First-principles data

PBE+D3(BJ) run on NaCl-type indium(II) telluride, ε_biax = -2.4% in the (001) plane finished: volume = 28.6 Å³ per atom [observed: unstrained InTe (Fm-3m): volume = 29.22 Å³/atom (diffraction)]
DFT (PBE) run on CdO7V2Zn (C2, monoclinic), ordering with C2 symmetry, 33% of pairs unlike (remark: doubtful) finished: volume = 13.9 Å³ per atom
r2SCAN meta-GGA run on AlB2-type scandium diboride, uniaxial strain ε = -0.5% along [1-100] finished: volume = 10.1 Å³ per atom [observed: unstrained ScB2 (P6/mmm): volume = 10.08 Å³/atom (diffraction)]
SevenNet-0 (machine-learned potential) run on Ba2NbO6Sn (P4/mmm, tetragonal) finished: volume = 14.8 Å³ per atom
DFT (PBE) run on cubic aluminium trifluoride finished: volume = 12.1 Å³ per atom [observed: AlF3 (R-3c): volume = 10.90 Å³/atom (diffraction)]
DFT (PBE) run on Ga4N6ScY (Cm, monoclinic) finished: volume = 13.1 Å³ per atom
PET-OMAD-S (machine-learned potential) run on Ba2O6TiZr (P4mm, tetragonal), ε_biax = +1.5% in the (110) plane finished: volume = 13.9 Å³ per atom
RPBE run on CdMgSSe (P3m1, trigonal) finished: volume = 27.8 Å³ per atom
DFT (PBE) run on NbO5Ta (I4mm, tetragonal) finished: volume = 19.1 Å³ per atom
r²SCAN+D3(BJ) run on FSbSe2Sr (P4/nmm, tetragonal), ε_biax = -2.4% in the (001) plane finished: volume = 23.2 Å³ per atom
SevenNet-l3i5 (machine-learned potential) run on CsCl-type TlI (Pm-3m) finished: volume = 38.9 Å³ per atom [observed: volume = 36.99 Å³/atom (diffraction)]
DFT (PBEsol) run on zincblende tin monocarbide finished: volume = 15.9 Å³ per atom
DFT-LDA run on Cd2Cs2S5Sb2Se (Cm, monoclinic) finished: volume = 27.9 Å³ per atom
r2SCAN meta-GGA run on rock-salt ScP (Fm-3m) finished: volume = 18.9 Å³ per atom [observed: volume = 18.74 Å³/atom (diffraction)]
DFT (PBEsol) run on Hf2NbTiO8 (P-4m2) finished: volume = 10.4 Å³ per atom
DFT (PBE) run on AgBiO2 (R-3m, rhombohedral) finished: volume = 15.9 Å³ per atom
PET-OMAD-S (machine-learned potential) run on Al3W2 (Fmmm, orthorhombic) finished: volume = 15.2 Å³ per atom
MACE-MPA-0 (machine-learned potential) run on Ir3MoRu3Ti (P4mm, tetragonal) finished: volume = 14.6 Å³ per atom
DFT (PBE) run on C2TaTi (P4/mmm, tetragonal) finished: volume = 10.8 Å³ per atom
PBEsol+D3(BJ) run on SrTe2 (Pa-3, cubic) finished: volume = 37.6 Å³ per atom
GFN1-xTB (tight binding) run on carborundum (Pmma, orthorhombic) finished: volume = 11.6 Å³ per atom [observed: SiC (R3m): volume = 10.33 Å³/atom (diffraction)]
PET-OMat-S (machine-learned potential) run on CaCoO3 (Pm-3m) finished: volume = 10.8 Å³ per atom
DFT (PBE) run on Hf3NiW4Zr6 (P63/mmc, hexagonal) finished: volume = 20.2 Å³ per atom
DFT (PBEsol) run on AlGa3In2Sb6 (Pmm2, orthorhombic), ε_biax = +2.4% in the (100) plane finished: volume = 31.7 Å³ per atom